Simulation summary

Within DFT-PBE, a neutral C vacancy in Hf2TiCN2 (P-3m1) (24-atom cell) is found to have a density of states within about 0.4 eV of the Fermi level of 0.359 states/eV per atom.
A sheet of La2C2IBr was studied in DFT-PBEsol, where its density of states within about 0.4 eV of the Fermi level equals 0.284 states/eV per atom.
Within WC, Cd<sub>Ag</sub> in AgCu<sub>2</sub> (P-3m1, trigonal) (1-in-9 replacement) (remark: doubtful) is found to have a density of states within about 0.4 eV of the Fermi level of 0.309 states/eV per atom.
Within DFT (LDA), neutral W<sub>i</sub> in ε-Fe2N-type tungsten hemicarbide (supercell of 27 atoms) is found to have a density of states within about 0.4 eV of the Fermi level of 0.471 states/eV per atom.
MnPtSb (P42/mmc) was studied in WC, where its density of states within about 0.4 eV of the Fermi level equals 0.505 states/eV per atom, its spin polarisation near the Fermi level equals -18.35 % and its largest spin moment on one atom equals 3.974 μB. Measurements on MnPtSb (F-43m) find an ordered moment of 4.02 μB (for Mn, XMCD sum rules).
CrWN2 (Pmm2) was studied in DFT (LDA) (remark: doubtful), where its density of states within about 0.4 eV of the Fermi level equals 0.611 states/eV per atom.
L12 NaPb<sub>3</sub> was studied in DFT-PBEsol, where its density of states within about 0.4 eV of the Fermi level equals 0.416 states/eV per atom.
Within DFT-PBEsol, neutral Va<sub>Al</sub> (8-fold site) in IrCu<sub>2</sub>Al<sub>3</sub> (Cmmm, orthorhombic) (supercell of 24 atoms) is found to have a density of states within about 0.4 eV of the Fermi level of 0.246 states/eV per atom.
Within DFT-r2SCAN, Fe<sub>4</sub>NiPd<sub>3</sub>B<sub>8</sub> (Cm, monoclinic) (remark: doubtful) is found to have a density of states within about 0.4 eV of the Fermi level of 0.286 states/eV per atom.
Al<sub>Si</sub> (next to 3 Hf, 4 Si and 1 Ti) in HfTiSi<sub>4</sub> (C2/m, monoclinic) (4.17% Al-doped) was studied in DFT-r2SCAN, where its density of states within about 0.4 eV of the Fermi level equals 0.236 states/eV per atom.
Neutral Va<sub>Ag</sub> (site 3 of 4) in AgAl (P3m1, trigonal) (supercell of 32 atoms) was studied in DFT-PBEsol, where its density of states within about 0.4 eV of the Fermi level equals 0.339 states/eV per atom.
A neutral Ti vacancy in TiWAl6 (P4/mmm) (32-atom cell) was studied in RPBE, where its density of states within about 0.4 eV of the Fermi level equals 0.397 states/eV per atom.
Within DFT (LDA), Bi substituting for Sn (next to 11 Ag and 1 Cu) in Ag5CuSn2 (P21/m) (25% Bi) is found to have a density of states within about 0.4 eV of the Fermi level of 0.245 states/eV per atom.
Se<sub>P</sub> in LaIrP (I4<sub>1</sub>md, tetragonal) (1-in-10 replacement) was studied in DFT-PBEsol, where its density of states within about 0.4 eV of the Fermi level equals 0.585 states/eV per atom.
Within DFT-r2SCAN, C<sub>N</sub> (site 2 of 3) in Hf<sub>3</sub>Zr<sub>2</sub>N<sub>5</sub> (C2/m, monoclinic) (1-in-15 replacement) is found to have a density of states within about 0.4 eV of the Fermi level of 0.287 states/eV per atom.
In<sub>5</sub>AlN<sub>2</sub>Sb<sub>4</sub> (Pm, monoclinic) was studied in r2SCAN+D3(BJ), where its density of states within about 0.4 eV of the Fermi level equals 0.148 states/eV per atom.
Neutral Va<sub>Pt</sub> in PdPtTe<sub>2</sub>Se<sub>2</sub> (P3m1, trigonal) (supercell of 24 atoms) was studied in DFT-PBE, where its density of states within about 0.4 eV of the Fermi level equals 0.414 states/eV per atom.
Within DFT (LDA), neutral Va<sub>S</sub> (next to 3 V) in MoVS<sub>4</sub> (P-6m2, hexagonal) (supercell of 24 atoms) is found to have a density of states within about 0.4 eV of the Fermi level of 0.242 states/eV per atom.
Pt (Fm-3m) was studied in LDA (VWN), where its density of states within about 0.4 eV of the Fermi level equals 1.487 states/eV per atom, its Drude plasma energy (mean over directions) equals 8.934 eV and its resistivity times mean free path, ρλ (mean over directions) equals 3.433 10⁻¹⁶ Ω m². As measured, Pt (Fm-3m) has a plasma energy of 5.1 eV.
O-site N (4-fold site) in Sr2HfRuO6 (I4/m, no. 87) (N doping level: 8.33%) was studied in DFT-PBEsol, where its density of states within about 0.4 eV of the Fermi level equals 0.360 states/eV per atom, its spin polarisation near the Fermi level equals -34.30 %, its net spin moment of the cell equals 1.244 μB and its largest spin moment on one atom equals 1.351 μB.
LiFe6Ge4 (R-3m) was studied in r2SCAN+rVV10, where its density of states within about 0.4 eV of the Fermi level equals 0.449 states/eV per atom, its spin polarisation near the Fermi level equals -17.00 % and its largest spin moment on one atom equals 2.385 μB.
Within PBE+rVV10L, NaLiSn<sub>4</sub>As<sub>4</sub> (P2/m, monoclinic) is found to have a density of states within about 0.4 eV of the Fermi level of 0.296 states/eV per atom.
Neutral Va<sub>Se</sub> in Cd<sub>2</sub>SSe (R-3m, rhombohedral) (supercell of 28 atoms) was studied in DFT-PBEsol, where its density of states within about 0.4 eV of the Fermi level equals 0.117 states/eV per atom.
SiSn (P3m1) was studied in DFT-PBE (remark: doubtful), where its density of states within about 0.4 eV of the Fermi level equals 0.164 states/eV per atom.
Within DFT-PBE, VPtSe2Te2 (Pm) is found to have a density of states within about 0.4 eV of the Fermi level of 0.478 states/eV per atom, a spin polarisation near the Fermi level of 48.01 % and a largest spin moment on one atom of 1.254 μB.
Within DFT-PBE, neutral P<sub>Ru</sub> in ScRuP (P-62m, hexagonal) (supercell of 27 atoms) is found to have a density of states within about 0.4 eV of the Fermi level of 0.377 states/eV per atom.
Within DFT-r2SCAN, Cd<sub>4</sub>Se<sub>3</sub>Te (P4/mmm, tetragonal) (remark: doubtful: the average over energy may be far from the value at the Fermi level itself, and can even change the other way) is found to have a density of states within about 0.4 eV of the Fermi level of 0.221 states/eV per atom.
Hf<sub>3</sub>MoN<sub>2</sub> (C2, monoclinic) was studied in DFT-r2SCAN, where its density of states within about 0.4 eV of the Fermi level equals 0.479 states/eV per atom.
Neutral Va<sub>S</sub> in a sheet of tantalum disulphide (TaS<sub>2</sub>) (supercell of 36 atoms) was studied in rev-vdW-DF2, where its density of states within about 0.4 eV of the Fermi level equals 0.319 states/eV per atom.
A neutral Nb interstitial in SnHfNb2S8 (P3m1) (48-atom cell) was studied in DFT (LDA), where its density of states within about 0.4 eV of the Fermi level equals 0.362 states/eV per atom.
Sb<sub>Si</sub> (next to 3 Ge and 1 Si) in Sn<sub>4</sub>GeSi<sub>3</sub> (R3m, rhombohedral) (doped at 1 in 12, biaxially strained by +1% in the (0001) plane) was studied in DFT-r2SCAN (remark: doubtful), where its density of states within about 0.4 eV of the Fermi level equals 0.195 states/eV per atom.
Within DFT-PBE, Hf<sub>2</sub>ZrC<sub>3</sub> (P2/m, monoclinic) is found to have a density of states within about 0.4 eV of the Fermi level of 0.143 states/eV per atom.